When hexagonal In2SeS [P6_3mc] is calculated with PET-OMat-S+D3(BJ) (machine-learned potential), the cell volume per atom is 27.9 A^3/atom.
When monoclinic LiCuO [C2/c] (under 2.5 GPa pressure) is calculated with PBEsol, the cell volume per atom is 10.8 A^3/atom. In experiments on LiCuO (I4/mmm) at ambient pressure, the volume is 11.50 Å³/atom (diffraction).